DFT results

crystal	space group	case	theory	remark	mean atomic volume [Å³ per atom]	experiment
Fe₃Pt	P4/mmm	-	AM05	-	12	Fe3Pt (Pm-3m): volume 14.49 Å³/atom (diffraction)
Sn₄SSe₃	C2/m	-	optB86b-vdW	-	26	-
MnPd	P4/mmm	-	DFT (PBEsol)	-	14	volume 14.84 Å³/atom (diffraction)
AuCoS₂	R-3m	-	DFT (r2SCAN)	-	17	-
HfZrTi₆Ge₄	Amm2	-	DFT (PBEsol)	-	17	-
MoWO₆	P4mm	biaxial ε∥ = -3%, (001) plane	vdW-DF	-	15	-
Ga₂SbAs	Ima2	-	DFT (r2SCAN)	-	27	-
ZnTe	-	-	Stillinger-Weber (force field)	-	28	volume 28.22 Å³/atom (diffraction)
HfTi₃C₃Si	R3m	uniaxial strain ∥ [0001]: +1%	DFT (r2SCAN)	-	12	-
AlB₅N₆	P3m1	biaxial ε∥ = -1.2%, (10-10) plane	DFT (r2SCAN)	-	7	-
Au₂Al₃Zn	Pn-3m	-	DFT (PBEsol)	-	18	-
LaNiNb₂O₇Br	P4/mmm	-	DFT (PBEsol)	-	14	-
Au₂CuSn	Fm-3m	-	SevenNet-0 (machine-learned potential)	-	18	-
TiCu₃	Pm-3m	-	SCAN	doubtful: the cell isn't fully relaxed	13	-
C4H8N2O4	C2/m	at 2 GPa	rVV10	-	9	C4H8N2O4 (C2/m) at ambient pressure: volume 9.35 Å³/atom (diffraction)
CsRbK2Sr4Bi4	I4mm	-	DFT (r2SCAN)	-	48	-
Ni₈Cd	I4/mmm	-	MACE-MPA-0 (machine-learned potential)	-	12	-
PbHfSe3	Pm-3m	-	DFT (PBEsol)	-	27	-
NiIn₄Ag	P4/mmm	biaxial ε∥ = +0.5%, (001) plane	DFT (r2SCAN)	-	21	-
IrMgIn₃	Pm-3m	-	PET-OMat-S (machine-learned potential)	-	28	-
K₂BaPtO₄	I-4m2	-	MACE-MPA-0 (machine-learned potential)	-	18	-
TiSe₅	Cmcm	-	r2SCAN+rVV10	-	24	-
Hf2MnCdC	P4/mmm	-	GAM	doubtful: a missing or small moment may come from starting with too little spin, or none	16	-
Ti2Ta3V3	Immm	at 20 GPa	PET-OMat-S (machine-learned potential)	-	15	-
DyNb2Al4	I4/mmm	-	DFT (r2SCAN)	-	19	-
Ir4CuAuZn6	C2/m	C2/m order	DFT (PBEsol)	-	14	-
zeta′-Au₅Sn	-	-	AM05	-	18	volume 17.88 Å³/atom (diffraction)
TaW3S5Se3	Cm	+2% biaxial strain in the (100) plane	r2SCAN+D3(BJ)	-	20	-
Fe	Fm-3m	-	DFT (PBEsol)	-	10	volume 11.58 Å³/atom (diffraction)
Mn₅B₂	C2/c	-	HSE12s	doubtful	13	-
C₂H₆N₁₀O₂	P-1	biaxial ε∥ = -2%, (001) plane	r2SCAN+D3(BJ)	-	8	unstrained C2H6N10O2 (P-1): volume 8.73 Å³/atom (153 K, diffraction)
CaSb₂VO₆	R3	-	PBE+U	-	15	-